HSE06 run on CsAlP2Se3S4 (C2) finished: computed Eg = 3.11 eV
HSE06 run on NiZr4(PO4)6 (Pc, monoclinic) finished: computed Eg = 4.70 eV
r2SCAN run on GdTbCu2O2Te2 (P4mm) (remark: 4f levels left out) finished: computed Eg = 1.61 eV
HSE06 run on magnesium germanium nitride (Cm, monoclinic) finished: computed Eg = 2.76 eV; vs expt.: MgGeN2 (Pna21): band gap 4.28 eV (film, optical transmittance)
HSE06 run on K2PuO2Cl4 (C2/m) finished: computed Eg = 2.62 eV
r2SCAN run on MgRh4Ge6 (I-42m, tetragonal) finished: computed Eg = 0.00 eV
r2SCAN+rVV10 run on RbK2CdBr5 (I4/mcm, tetragonal) finished: computed Eg = 3.31 eV
r2SCAN run on La4Si2O7Se3 (I41/amd) finished: computed Eg = 2.71 eV